Na4Al3BS8 (P-4) / r2SCAN+rVV10 / formation energy -1.25 eV atom⁻¹
MgIn2Se2S2 (R-3m) / r2SCAN+rVV10 / electron density-of-states effective mass 0.17 m₀ / minimum directional electron effective mass 0.16 m₀ / maximum directional electron effective mass 0.23 m₀ / energy separation to the next conduction band at the CBM 1.16 eV / DOS effective mass m_d* for holes 8.13 m₀ / smallest principal effective mass of holes 1.88 m₀
LuGeF7 (P6_3/m) / DFT (r2SCAN) / static k value 6.8
BeBrCl (C2/m) / PBE+D3 / electronic contribution to the dielectric constant 2.86 / lowest optical phonon frequency at Γ 55 cm^-1 / highest Γ-point phonon frequency including LO–TO splitting 642 cm^-1 / total hyperbolic bandwidth 159 cm^-1 / lowest polar transverse optical phonon frequency ω_TO 462 cm^-1
lutetium platinum boride LuPt2B (P6_222) / DFT-LDA / TDDFT absorption depth at 30.4 nm 10.3 nm / TDDFT absorption depth at 58.4 nm 8.3 nm / TD-DFT reflectivity R at λ = 30.4 nm 2.77 % / TD-DFT reflectivity R at λ = 58.4 nm 10.0 %
SrSi(PO4)2 (P-3) / DFT (r2SCAN) / atomic volume 11.4 Å3/atom
V2O5 (P321) / r2SCAN+rVV10 / atomic volume 17.3 Å3/atom [experiment: V2O5 (Pmmn): volume = 12.91 Å³/atom (diffraction)]
GaAlSe3 (Cc) / r2SCAN+rVV10 / atomic volume 24.8 Å3/atom
ZnBe3Te4 (I-42m) / DD-r2SCANH with spin-orbit coupling / computed band-gap energy 2.78 eV
rock-salt LiCl (Fm-3m) / DFT (r2SCAN) / computed E_g^dir 7.29 eV [experiment: band gap = 9.4 eV]
strontium manganese mercury phosphide Sr3Mn4Hg2P6 (C2/m) / r2SCAN+rVV10 / largest principal effective mass of holes 1.59 m₀ / VB1–VB2 splitting at the VBM 0.22 eV / minimum energy separation to the next conduction band for states near the CBM 0.00 eV / smallest separation ΔE_min to the next band for near-edge hole states 0.05 eV / absolute CBM offset between spin channels 0.00 eV / absolute VBM offset between spin channels 0.00 eV
claudetite II (As2O3) (P2_1/c) / r2SCAN with independent particles and HSE06's gap, where absorption reaches 1 per μm (remark: by direct transitions alone, 0.26 eV above the indirect gap) / optical absorption edge taken at α = 1 μm⁻¹ 5.41 eV
YScGeH (I4/mmm) / DFT (r2SCAN) / formation energy -0.80 eV atom⁻¹
ordered Na2.75Li0.25PO4 (P-42_1c) / DFT (r2SCAN) (remark: without LO-TO splitting) / highest optical phonon frequency at Γ 1097 cm^-1
yttrium palladium telluride Y2PdTe2 (P-3m1) / a learned potential, on a structure that the potential relaxed and DFT didn't / volume after relaxation with a machine-learning interatomic potential instead of DFT 31.17 Å3/atom / E_f (MLIP energy and geometry, not DFT-relaxed) -1.034 eV atom⁻¹ / MLP-predicted formation energy with respect to competing phases for a structure relaxed by the MLP only, without DFT 419 meV/atom
Ba3Zn2As2O2 (C2/m) / DFT (r2SCAN) / magnetic moment 0.00 μB/atom
Ba-Cu-Ga compound BaCu2Ga (R-3m) / r2SCAN, for the best-conducting or the mean polarisation / lowest plasmon energy for the electric field along the most conductive direction or averaged over directions 3.01 eV
Mg2P2Se6 (R-3) / rev-vdW-DF2 / magnetic moment 0.00 μB/atom
calcium carbide CaC6 (P6/mmm) / linear response in r2SCAN / electron-phonon coupling constant λ (r2SCAN) 1.07 [experiment: CaC6 (R-3m): electron–phonon coupling constant = 0.71 (by McMillan's formula, McMillan formula)]
lithium bismuth tin telluride LiBiSn2Te4 (C2/m) / r2SCAN+rVV10 / atomic volume 30.6 Å3/atom
potassium barium indium iodide KBaInI4 (I2_12_12_1) / r2SCAN+rVV10 / computed band-gap energy 3.09 eV
gallium tin iodide GaSn2I5 (I4/mcm) / r2SCAN+rVV10 / computed band-gap energy 1.51 eV
ordered BiOI0.5Cl0.5 (P4mm) / r2SCAN+rVV10 / VB1–VB2 splitting at the VBM 0.76 eV / minimum energy separation to the next conduction band for states near the CBM 0.69 eV / smallest separation ΔE_min to the next band for near-edge hole states 0.52 eV / mean valence-band hole mass parallel to the layers 0.52 m₀
SrCrF6 (P-1) / r2SCAN+U / mass density 4.27 g/cm^3 / ΔE vs. competing phases -63 meV/atom
LiScMg2Si2 (P-4m2) / r2SCAN, of the electrons alone, at long wavelengths / linear birefringence 0.064 / refractive index (RI) 3.610
Na2CuSbBr6 (R3) / r2SCAN+rVV10 / static k value 8.7
calcium copper silicide CaCu2Si2 (I4/mmm) / PBEsol, Reuss's bound at 300 K / PBEsol Reuss bulk modulus K_R at 300 K 96 GPa [experiment: bulk modulus = 93 GPa]
KLi2PS4 (I-42m), temperature: 300 / Boltzmann equation in PET-MAD, on a structure that the potential relaxed and DFT didn't / isotropic average of the lattice thermal conductivity κ_l at 300 K from MLP-based BTE calculations 2.91 W m-1 K-1 / highest principal lattice thermal conductivity at 300 K from the Peierls–Boltzmann equation with a machine-learned force field 3.31 W m-1 K-1 / smallest principal value of the MLIP-based BTE lattice thermal conductivity tensor at 300 K 2.11 W m-1 K-1 / ratio of largest to smallest principal lattice thermal conductivity at 300 K from the phonon Boltzmann equation with a machine-learnt potential 1.56 / average lattice thermal conductivity without isotope scattering at 300 K from the Boltzmann transport equation with a machine-learned interatomic potential 2.94 W m-1 K-1 / mean ratio of phonon linewidth to phonon frequency at 300 K from the Boltzmann equation with MLIP force constants 2.7 %
BaSbS2F (P2_1) / hybrid DFT (HSE06) / computed E_g^dir 2.53 eV / computed E_gap with SO coupling 2.45 eV
lithium aluminum fluoride Li2AlF5 (Immm) / DFT (r2SCAN) / magnetic moment 0.00 μB/atom
V-W-Os compound V2WOs (Fm-3m) / phonons alone in PBEsol, at 300 K / electron λ_mfp(300 K) 8.5 nm
TeO3 (R-3c) / DFT (r2SCAN) / magnetic moment 0.00 μB/atom